WSiO4 (space group Cmcm) (ion: Cu, by: interstitial, directions: 1) was studied in a search for hops corrected in HSE06 (with a learned potential, which alone relaxed some or all structures) (remark: here with no correction for the supercell's size), where its Em (Cu_i, lowest-barrier path, HSE06) equals 2.14 eV.
Experiment gives Ag3Sb (Pmmn) a volume of 19.03 Å³/atom (diffraction). Ag3Sb (space group Pmmn) was studied in r2SCAN meta-GGA, where its volume per atom equals 19 Å^3/atom.